Computed values

Formula  Symmetry  System  Functional  Remark  Result  experimental value
Ca2GeP2  Cmc21  -  PBE0-1/3+SOC  -  calculated widest gap in the density of states around E_F 1.609 eV; calculated ε(lowest unoccupied) − ε(highest occupied) 1.609 eV  -
β-bismuth orthotantalate  -  point defect Fe_{Ta} (site 2 of 2), 25% Fe  PBEsol  doubtful  calculated widest gap in the density of states around E_F 0.665 eV  undoped BiTaO4 (P-1): band gap = 3.06 eV (powder, UV-vis diffuse reflectance)
AsBiCs2Sr2  P4mm  point defect Sn_{Bi}, 1 in 4  SCAN0  doubtful  calculated widest gap in the density of states around E_F 1.473 eV; calculated ε(lowest unoccupied) − ε(highest occupied) 1.473 eV  -
O6Sn5  P21/c  point defect N_{O} (site 3 of 3), 4.17% N  HSE06  doubtful: a hybrid seldom loses a moment, so this one has probably kept a false state from its start  calculated widest gap in the density of states around E_F 1.660 eV; calculated ε(lowest unoccupied) − ε(highest occupied) 0.000 eV; total spin moment per cell 0.000 μ_B; maximum local spin moment 0.000 μ_B  -
BiLa3O6  R-3  point defect Br_{O} (site 2 of 2), 1 in 24  r2SCAN  -  calculated widest gap in the density of states around E_F 1.529 eV; calculated ε(lowest unoccupied) − ε(highest occupied) 1.029 eV  -
AsBiCd2O6  Cmc21  neutral point defect V_{O} (site 2 of 4), 40-atom cell  r2SCAN0+SOC  -  calculated widest gap in the density of states around E_F 4.200 eV; calculated ε(lowest unoccupied) − ε(highest occupied) 4.200 eV  -
BiMg2O6Y  R3  neutral point defect Y_{Mg} (site 1 of 2), 40-atom cell  HSE06  -  calculated widest gap in the density of states around E_F 3.155 eV; calculated ε(lowest unoccupied) − ε(highest occupied) 0.000 eV  -
H5MgRb3  I4/mcm  point defect Bi_{Mg}, 1 in 4  HSE06  -  calculated widest gap in the density of states around E_F 1.442 eV; calculated ε(lowest unoccupied) − ε(highest occupied) 1.442 eV; total spin moment per cell 1 μ_B; maximum local spin moment 0.246 μ_B  -